First-principles data

formula	space group	system	functional	remark	result	measured
Hg1 O1	P6₃mc	-	HSE03	-	computed band gap 0.00 eV	Hg1 O1 (Pnma): band gap 2.2 eV
Mg1 O4 Zn3	Pm	-	DFT-r2SCAN	-	density 5.000 g/cm³; mean distance to the nearest neighbour 1.968 Å; lattice constant a 5.182 Å; lattice constant b 3.251 Å; lattice constant c 5.608 Å; β of the conventional cell 90.00 °	-
O6 Rb2 Sn1 Te1	R3	lattice fixed to that of K₂SnTeO₆	r2SCAN+D3(BJ)	-	mean electronic relative permittivity 3.137; long-wavelength refractive index (mean over directions) 1.771; birefringence (extraordinary less ordinary index) -0.126	-
In7 Pb2	P3̄1m	-	DFT-HSE06	-	density of states within about 0.4 eV of the Fermi level 0.418 states/eV per atom; highest zone-centre vibration of the computed cell 105.0 cm⁻¹	-
Cu4 Ga2 Ni5 Pt1	C2/m	-	PBEsol+DMFT	-	largest lasting moment of a d shell in the paramagnet 0.120 μB; largest instantaneous moment of a d shell 0.985 μB; mass enhancement of the quasiparticles 1.447	-
Pb2 S1 Se2 Sn2 Te1	Cm	under biaxial strain of +3% in the (001) plane, other dimensions fixed	DFT-HSE06	-	computed smallest direct gap 0.820 eV; energy relative to the unstrained cell 13.78 meV/atom; mean in-plane stress, positive in tension 1.930 GPa	-
ZrTiVN3	Imm2	-	DFT (LDA)	doubtful: it includes the strain energy of another functional's geometry	formation energy -1.85 eV/atom	-
C1 Hf1 N2 V2	I4mm	-	DFT-PBEsol	-	formation energy -1.13 eV/atom	-
Ni2 Si1	Pmmn	lattice fixed to that of Ni₂Ge	DFT-r2SCAN	-	computed band gap 0.00 eV	unstrained Ni2 Si1 (Pnma): band gap 0 eV (metallic, no gap)
Sn1 V1	P6/mmm	-	PBEsol+SOC	-	density of states within about 0.2 eV of the Fermi level 0.874 states/eV per atom	-
Cr1 Nb2 Ti1	P4/mmm	-	MS0	-	volume 16.1 Å³/atom	-
Al6P3SbAs2	Cm	-	MACE-MPA-0 (machine-learned potential)	-	lowest optical phonon at the zone centre (negative if imaginary) 66.16 cm⁻¹	-
Cu1 Ni1 Zr4	I422	-	LAK	-	density of states within about 0.2 eV of the Fermi level 0.992 states/eV per atom	-
B1 P1	P6₃/mmc	-	rVV10	-	highest zone-centre vibration of the computed cell 943.0 cm⁻¹	-
Ga3AlP2Sb2	Amm2	-	DFT-r2SCAN	without LO-TO splitting	highest zone-center phonon 402 cm-1	-
Hf₂InC MAX phase	-	at 12 GPa	DFT-r2SCAN	-	resistivity from phonons at 300 K (in the basal plane) 8.085 μΩ cm; resistivity from phonons at 300 K (along c) 39.00 μΩ cm; electron-phonon coupling constant λ 0.165; electrons' mean free path at 300 K 17.12 nm	Hf2InC (P63/mmc) at ambient pressure: resistivity 20 μΩ cm (polycrystal, 295 K)
Al1 Cu2 Ru1	F4̄3m	-	r2SCAN+rVV10	-	formation energy -0.17 eV/atom	-
WVSiN	Pmm2	-	DFT-r2SCAN	-	formation energy -0.32 eV/atom	-
Cd2 O8 Zr3	C2/m	uniaxial strain ε = -2.4% along [001]	DFT-r2SCAN	-	longest distance from O to its first shell of neighbours 2.374 Å; mean transverse strain 0.706 %	-
Ag1 C2 N3	Pnma	-	B1WC	-	computed band gap 4.84 eV	-
Ge3 Si7	R3m	+1.5% biaxial strain parallel to (0001)	r2SCAN-L	-	volume 21.3 Å³/atom	-
Br3 I1 Mo2 O2	P1	-	TM	doubtful: it includes the strain energy of another functional's geometry	formation energy -1.11 eV/atom	-
Ba2 Cd1 S4 Sr1	Cmmm	-	PET-OMat-S (machine-learned potential)	-	lowest optical phonon at the zone centre (negative if imaginary) -63.97 cm⁻¹	-
La3 P1 S2	C2/m	-	DFT-PBEsol	-	density of states within about 0.4 eV of the Fermi level 0.452 states/eV per atom; highest zone-centre vibration of the computed cell 271.9 cm⁻¹	-